DFT results

We ran PBEsol on HfZrO4 (C2/m) and found that its volume per atom is 14.1 A^3/atom.
When InGa5Sb6 (P3m1, trigonal) is calculated with PBEsol, the wavenumber of the lowest-lying optical phonon at the Brillouin zone centre (negative if imaginary) is 26.10 cm⁻¹, the average κ_L at 300 K is 11.06 W m⁻¹ K⁻¹, the κ_lat ⊥ c at 300 K is 12.50 W m⁻¹ K⁻¹ and the mean κ_lat of the monoisotopic crystal at T = 300 K is 11.22 W m⁻¹ K⁻¹.
We ran HSE06 on HgMg3S2Se2 (Pmm2, orthorhombic) and found that its lattice parameter a is 4.162 Å, its cell parameter along the b axis is 4.168 Å, its lattice parameter c is 11.63 Å, its mass per unit volume is 4.077 g/cc and its avg. NN distance r_NN is 2.507 Å.
We ran optPBE-vdW on AlS (P63/mmc) (at 6 GPa) and found that its wavenumber of the lowest-lying optical phonon at the Brillouin zone centre (negative if imaginary) is 53.43 cm⁻¹.
We ran HISS on Sc3PdN (I4/mcm, tetragonal) and found that its calculated E_g is 0.00 eV.
When RuIr5 (Cmmm, orthorhombic) (under biaxial strain of +2% in the (001) plane) is calculated with r2SCAN, the volume per atom is 14.4 A^3/atom.
When WSCl4 (tungsten thiotetrachloride) (P-1, triclinic) is calculated with HISS, the calculated E_g is 3.24 eV.
We ran HSE06 on TiIrRhCd (F-43m) and found that its K_0 is 214 GPa.
We ran HSE06 on Ga4AlP4Sb (Imm2, orthorhombic) (under biaxial strain of -2% in the (001) plane) and found that its wavenumber of the lowest-lying optical phonon at the Brillouin zone centre (negative if imaginary) is 65.77 cm⁻¹.
When TiCo4Cu3 (I4/mmm, tetragonal) (cell parameters taken from TiCo4Al3) is calculated with PET-OMat-S (machine-learned potential), the wavenumber of the lowest-lying optical phonon at the Brillouin zone centre (negative if imaginary) is 29.07 cm⁻¹.
When LiScAuIn (F-43m, cubic) is calculated with mBJ, the directionally averaged hole effective mass (harmonic mean) is 0.417 mₑ.
We ran r²SCAN+D3(BJ) on Hf5S3Se5Te2 (P3m1) (+1.5% biaxial strain in the (0001) plane) and found that its lattice parameter a is 3.807 Å, its lattice parameter c is 31.02 Å, its mass per unit volume is 6.989 g/cc, its avg. NN distance r_NN is 2.665 Å, its smallest first-neighbour distance of tellurium is 2.874 Å and its distance from Te to its farthest first-shell neighbor is 2.874 Å.
When A15 trichromium silicide (under biaxial strain of -2.4% in the (110) plane) is calculated with r2SCAN, the volume per atom is 10.9 A^3/atom. As measured, unstrained Cr3Si (Pm-3n) has a volume of 11.81 Å³/atom (diffraction).
When Zr2N (R-3m) is calculated with PET-OMAD-S (machine-learned potential), the elastic constant C44 is 16.35 GPa, the Poisson's ratio from the Hill-averaged bulk and shear moduli is 0.382, the longitudinal wave speed c_L in a polycrystal is 5.252 km/s, the shear sound speed (polycrystalline) is 2.299 km/s and the Debye characteristic temperature from elastic data is 307.1 K.
We ran PET-MAD-S 1.6+D3(BJ) (machine-learned potential) on PdPbF6 (R-3, rhombohedral) ((0001)-plane biaxial strain: +2%, cell clamped out of plane) and found that its E(ε) − E(0) is 2.055 meV per atom and its average in-plane stress (tensile positive) is 0.983 GPa.
When half-Heusler ZrRhBi (under biaxial strain of -1% in the (001) plane) is calculated with PBEsol (remark: without LO-TO splitting), the ω_max(Γ) is 201 cm⁻¹.
When BaCuSn (Imm2, orthorhombic) is calculated with rev-vdW-DF2, the average DOS within approximately ±0.2 eV of the Fermi level is 0.379 states/eV per atom.
When BeCd2S3 (P-3m1) is calculated with MACE-MPA-0+D3(BJ) (machine-learned potential), the volume per atom is 17.2 A^3/atom.
We ran r2SCAN on MnCoNi3 (Cm) and found that its magnetic moment per atom is 1.53 μB/atom.
We ran PBEsol on CsAcTeSe (R3m) and found that its K_0 is 28 GPa.
When Cu2Si (Cmcm, orthorhombic) is calculated with N12, the formation energy is -0.14 eV atom⁻¹.
When A15 trimolybdenum silicide is calculated with PET-OMat-S (machine-learned potential), the formation energy is -0.33 eV atom⁻¹. Experimentally, Mo3Si (Pm-3n) has a formation enthalpy of -116.4 kJ/mol (298 K, Knudsen effusion).
We ran HSE06 on AgCuIn2S2Te2 (C2, monoclinic) and found that its calculated E_g is 0.96 eV.
We ran LDA on MgLaY (I4mm) (+1.12% shear strain between [110] and [001]) and found that its average DOS within approximately ±0.4 eV of the Fermi level is 1.184 states/eV per atom.